Simulation summary

PET-MAD-S 1.6 (machine-learned potential) run on PdAg2O2 (Immm), -2% biaxial strain parallel to (010) finished: volume = 13 Å³ per atom [expt.: unstrained PdAg2O2 (Immm): volume = 13.56 Å³/atom (diffraction)]